First-principles data

C3IN (P21/m) was studied in r2SCAN+D3(BJ), where its lowest optical phonon frequency at Γ (imaginary shown as negative) equals 32.09 cm^-1.

Within DFT-PBEsol, intermetallic MnAu5 (P-62m, No. 189) (under 3 GPa) is found to have a computed energy band gap of 0.00 eV.

Within M11-L, Hf2SiN4 (P-3m1, No. 164) (keeping the Hf2CN4 lattice) is found to have a D(E) averaged from about 0.2 eV below to about 0.2 eV above EF of 0.044 states/eV per atom.

Within DFT-HSE06, NaAsTe2 (R-3m, No. 166) is found to have a computed min. direct gap of 1.576 eV.

Within DFT-HSE06, SrCdBiF (strontium cadmium bismuth fluoride) (P4/nmm, No. 129) (uniaxial strain ∥ [110]: +1%) is found to have a strain averaged over the two transverse directions of -0.367 %.

Within SevenNet-0 (machine-learned potential), Ti4CuGaC2 (P-6m2) (remark: without LO-TO splitting) is found to have a maximum zone-center phonon frequency (no LO-TO splitting) of 562 cm^-1.

Within DFT-r2SCAN, intermetallic HfTi2Al4 (I4/mmm, No. 139) is found to have a D(E) averaged from about 0.2 eV below to about 0.2 eV above EF of 0.666 states/eV per atom.

Within DFT-PBEsol, intermetallic Y3Au2Ga (P4/mmm, No. 123) (uniaxial strain ∥ [100]: +1.5%, transverse dimensions constant) is found to have a D(E) averaged from about 0.2 eV below to about 0.2 eV above EF of 0.592 states/eV per atom, an elastic strain energy of 2.071 meV per atom and a uniaxial tensile stress (negative in compression) of 1.758 GPa.

Within optPBE-vdW, Ta3Nb3As3SbP2 (C2, No. 5) is found to have a V/N of 18.0 Å³ per atom.

Sr3CaS3O (P4/mmm, No. 123) was studied in MACE-MPA-0 (machine-learned potential), where its Debye temperature from elastic constants equals 365.1 K.

PtNbSe4 (platinum niobium selenide) (P2/m, No. 10) was studied in r2SCAN+D3(BJ), where its V/N equals 22.5 Å³ per atom.

Sc4SiSe3 (I4/mmm) (+2% uniaxial strain along [100], other dimensions held) was studied in DFT-HSE06, where its computed energy band gap equals 0.00 eV.

Within DFT-PBEsol, intermetallic Zr4CdGa (I422, No. 97) (uniaxial strain ∥ [110]: +2%, transverse dimensions constant) is found to have a lowest optical phonon frequency at Γ (imaginary shown as negative) of 83.98 cm^-1.

Within DFT-PBEsol, intermetallic Ti5Au (Cmmm, No. 65) is found to have a lowest optical phonon frequency at Γ (imaginary shown as negative) of 90.35 cm^-1.

NaPS2 (C2/c, No. 15) was studied in N12, where its lowest optical phonon frequency at Γ (imaginary shown as negative) equals -81.52 cm^-1, its relative permittivity εr (electronic contribution, averaged over directions) equals 6.197 and its n∞ (orientational average) equals 2.490.

Within DFT-r2SCAN, Nb4AsP3 (C2) (+1.5% biaxial strain in the (001) plane, other dimensions held) is found to have a lowest optical phonon frequency at Γ (imaginary shown as negative) of 146.5 cm^-1.

ordered MgAg2SiSe0.5S3.5 (Pm, No. 6) was studied in DFT-PBEsol, where its computed energy band gap equals 1.31 eV.

Within DFT-r2SCAN, K3InNb2O8 (potassium indium niobium oxide) (P-3m1, No. 164) (remark: doubtful) is found to have a linear birefringence (e-ray index minus o-ray index) of 0.035.

TaTi3Ge2 (tantalum titanium germanide) (I4mm, No. 107) was studied in PET-OMAD-S (machine-learned potential), where its bulk modulus K equals 145 GPa.

Within DFT-r2SCAN, C54 TiGe2 (Fddd, No. 70) ((100) plane strained biaxially by -2%) is found to have a V/N of 15.3 Å³ per atom. Experiment gives unstrained TiGe2 (Fddd) a volume of 15.97 Å³/atom (diffraction).

Within Stillinger-Weber (force field), Hg6S5Se (R3m, No. 160) is found to have a bulk modulus K of 65 GPa.

NaLaAuP (sodium lanthanum gold phosphide) (F-43m, No. 216) was studied in DFT-r2SCAN, where its hole effective mass (harmonic mean over directions) equals 0.494 m0.

intermetallic BaMg2In2 (I4/mmm, No. 139) (keeping the BaMg2Au2 lattice) was studied in HSE12s, where its D(E) averaged from about 0.2 eV below to about 0.2 eV above EF equals 0.551 states/eV per atom.

LaAuTe2 (lanthanum gold telluride) (C2/m, No. 12) was studied in RPA@r2SCAN, where its formation energy per atom equals -0.97 eV/atom.

intermetallic Nb2Ta3V (R-3m, No. 166) was studied in r2SCAN+D3(BJ)-ATM, where its V/N equals 17.7 Å³ per atom.

Li2HgBr4 (lithium mercury bromide) (P-42m, No. 111) was studied in DFT-r2SCAN, where its formation energy per atom equals -1.32 eV/atom.

Within DFT-r2SCAN, intermetallic AuIn2 (Fm-3m, No. 225) is found to have a bulk modulus K of 67 GPa.

Within DFT-HSE06, ordered Al0.5Ga0.5Sb0.25As0.75 (Pmm2, No. 25) ((001) plane strained biaxially by +0.75%) (remark: without LO-TO splitting) is found to have a maximum zone-center phonon frequency (no LO-TO splitting) of 375 cm^-1.

Ga6N2P3As (P3m1, No. 156) ((0001) plane strained biaxially by +1%) was studied in HISS, where its computed energy band gap equals 0.00 eV.

Within DFT-r2SCAN, intermetallic ZnNi (R-3m, No. 166) is found to have a V/N of 12.4 Å³ per atom. Experimentally, ZnNi (Pm-3m) has a volume of 12.30 Å³/atom (diffraction).

Within DFT-r2SCAN, LaAg2InO4 (lanthanum silver indium oxide) (P-3m1, No. 164) is found to have a V/N of 17.2 Å³ per atom.

Within DFT-HSE06, intermetallic Co2Sn3 (P-3m1, No. 164) is found to have a V/N of 17.2 Å³ per atom.